Within GFN1-xTB (tight binding), trigonal Co2NiSi6 (space group P-3m1) (under 8 GPa) is found to have an atomic volume of 13.3 Å³/atom.
Sc5InN6 (space group P2/m) was studied in WC (remark: doubtful: it includes the strain energy of another functional's geometry), where its formation energy from the elements equals -1.93 eV/atom.
monoclinic ZnCdO2 (space group Cm) ((010) biaxial strain, ε = -1%) was studied in PBE, where its maximum first-shell Zn–neighbour separation r_max equals 2.043 Å and its strain along the (010) plane normal equals 1.227 %.
Within MACE-MPA-0 (machine-learned potential), Cd8Se3Te5 (space group Pm) (Pm order with 50% unlike pairs) is found to have an atomic volume of 34.2 Å³/atom.
tetragonal Ba2ZrNbO6 (space group P4/mmm) was studied in MACE-MPA-0 (machine-learned potential), where its atomic volume equals 14.9 Å³/atom.
Within PBEsol, orthorhombic In2GaAsSb2 (space group Imm2) (+3.6% (010) biaxial strain, out-of-plane dimension fixed) (remark: without LO-TO splitting) is found to have a top zone-centre optical mode of 198 1/cm.
cubic Ba3SrTe4 (space group Pm-3m) (+2% uniaxial deformation along [110]) was studied in r2SCAN, where its atomic volume equals 42.9 Å³/atom.
GeS (space group R3m) was studied in optB88-vdW (remark: without LO-TO splitting), where its top zone-centre optical mode equals 220 1/cm.
Within PBE0@PBE, rhombohedral AlBAs2 (space group R3m) (uniaxially strained by +3% along [0001], zero transverse strain) is found to have a theoretical Eg of 1.52 eV.
Within PBEsol, orthorhombic Mg3Hf2O7 (space group Cmc2_1) ((001) biaxial strain, ε = +3%) is found to have a theoretical Eg of 3.81 eV.
tetragonal Ag2CoAl (space group P4/mmm) (under 6 GPa) was studied in r2SCAN, where its atomic volume equals 13.9 Å³/atom.
Within LDA, orthorhombic W2MoSi6 (space group C222) ((010) biaxial strain, ε = -1.2%) (remark: without LO-TO splitting) is found to have a top zone-centre optical mode of 443 1/cm.
rhombohedral MgSO (space group R3m) ((0001) biaxial strain, ε = +0.8%) was studied in vdW-DF, where its theoretical Eg equals 0.00 eV.
Within MACE-MPA-0 (machine-learned potential), tetragonal ZrGeTe (space group P4/nmm) (remark: doubtful: it relaxed to a cell whose proportions differ from the given one's by over 8%) is found to have an atomic volume of 21.6 Å³/atom. As measured, it has a volume of 21.42 Å³/atom (diffraction).
rhombohedral InGaS2 (space group R3m) ((0001) biaxial strain, ε = +2%) was studied in LDA, where its hole conductivity effective mass (directional harmonic mean) equals 0.181 mₑ, its E(ε) − E(0) equals 6.199 meV atom⁻¹ and its mean in-plane stress (negative in compression) equals 2.112 GPa.
Within MS2, Co3Au3Sn2 (space group P-6m2) (+3% biaxial strain in the (0001) plane) is found to have a DOS near EF (about ±0.2 eV) of 0.531 states/eV per atom, a DOS spin polarization near EF of -40.36 % and a maximum local spin moment of 1.717 μ_B.